Computed values

compound; symmetry; case; method; remark; result; experiment
ordered Hf0.25Ti0.75Si; Pm, #6; -1.5% biaxial strain in the (001) plane; PET-MAD-S 1.6 (machine-learned potential); -; volume 15 Å³/atom; -
LiBiV2O7; C2, #5; +1.6% uniaxial strain along [001]; PBEsol; doubtful; mean electron mass 1.92 m_e; -
IrAgCd4In2; R3m; -; PBEsol; -; "lattice constant a 4.755 Å; lattice constant c 23.29 Å; density 10.70 g/cm³; mean distance to the nearest neighbour 2.846 Å"; -
ordered In0.5Ga0.5As; P3m1, #156; -; PBEsol; -; bulk modulus 60 GPa; -
Rb3Ge3Br2ClI6; Cm, #8; +1.5% biaxial strain in the (001) plane, other dimensions held; MACE-MPA-0+D3(BJ) (machine-learned potential); -; "energy relative to the unstrained cell 1.641 meV/atom; mean in-plane stress, positive in tension 0.425 GPa"; -
SrPbNb2O6; P4/mmm, #123; -1% uniaxial strain along [001]; PET-MAD-S 1.6 (machine-learned potential); -; "energy relative to the unstrained cell 1.284 meV/atom; uniaxial stress, positive in tension -3.197 GPa"; -
ordered InSe0.75S0.25; P-6m2, #187; -; PBE+D3(BJ); -; "hole mass (harmonic mean over directions) 0.131 m_e; energy relative to the P3m1 order with 17% unlike pairs 0.048 meV/atom"; -
TaVS5; I4mm; at 1 GPa; PW91; -; density of states within about 0.2 eV of the Fermi level 0.584 states/eV per atom; -
ordered Si0.5Ge2.5N4; Pm, #6; -2.4% biaxial strain in the (001) plane; LDA; doubtful; hole mass (harmonic mean over directions) 5.254 m_e; -
SnCl4; P2/c, #13; +1.6% biaxial strain in the (001) plane; r2SCAN+D3(BJ); doubtful; hole mass (harmonic mean over directions) 2.248 m_e; -
ordered Hg0.5Zn0.5Te; P63mc, #186; -; MACE-MPA-0+D3(BJ) (machine-learned potential); -; "elastic constant C44 13.69 GPa; Poisson's ratio (Hill average) 0.346; longitudinal speed of sound in a polycrystal 3.121 km/s; transverse speed of sound in a polycrystal 1.516 km/s; elastic Debye temperature 160.1 K"; -
PbAl2ZrO6; R32, #155; -; PBE; -; mean electron mass 1.39 m_e; -
CaMn2O3; Cmmm; on the lattice of SrMn2O3; PBE; -; net moment 1.2 μB/atom; -
Fe2PtPd; Pmmm; -; RPBE; -; "density of states within about 0.2 eV of the Fermi level 0.634 states/eV per atom; mean Fermi velocity 4.528 10⁵ m/s; spin polarisation near the Fermi level -47.88 %; largest spin moment on one atom 2.971 μB"; -
ordered Mg0.75Zn0.25S; Pm-3m, #221; at 6 GPa; HSE06; -; calculated band gap 1.3 eV; -
double perovskite Ba2CoMoO6; -; at 10 GPa; WC; -; "density of states within about 0.2 eV of the Fermi level 0.430 states/eV per atom; spin polarisation near the Fermi level -92.49 %; largest spin moment on one atom 2.595 μB"; Ba2CoMoO6 (Fm-3m) at ambient pressure: ordered moment 2 μB (for Co, 4 K, neutron diffraction)
Bi2FeAlO6; R3, #146; +2% biaxial strain in the (0001) plane; MACE-MPA-0 (machine-learned potential); not the ground state; volume 13 Å³/atom; -
AuCu2Sn; Ama2, #40; -; PBEsol; -; "lattice constant a 4.322 Å; lattice constant b 10.16 Å; lattice constant c 5.709 Å; density 11.73 g/cm³; mean distance to the nearest neighbour 2.623 Å"; -
Ni3Pd; Cmmm, #65; at 4 GPa; PBE; -; "longest distance from Ni to its first shell of neighbours 3.106 Å; change in volume -2.134 %"; -
Ba3IrMn2O9; R-3m; -; PBE+U; -; energy of formation -2.3 eV/atom; -
Ba2ZrTiO6; P4mm, #99; -1% uniaxial strain along [100]; PET-MAD-S 1.6 (machine-learned potential); without LO-TO splitting; top optical phonon 751 cm-1; -
Tl2Pb2CrO6; I4/mmm, #139; on the lattice of Tl2Pb2CuO6; PBE; -; "mean distance to the nearest neighbour 2.223 Å; mean distance from the Cr site to its 4 nearest neighbours 1.916 Å"; -
Pt2CuAl; P4/mmm; +3% uniaxial strain along [110]; EAM (force field); doubtful: it relaxed to a cell whose proportions differ from the given one's by over 8%; "energy relative to the unstrained cell 6.409 meV/atom; uniaxial stress, positive in tension 4.716 GPa"; -
MoCl; R-3m, #166; -; r2SCAN+rVV10; -; "density of states within about 0.2 eV of the Fermi level 0.896 states/eV per atom; mean Fermi velocity 2.770 10⁵ m/s"; -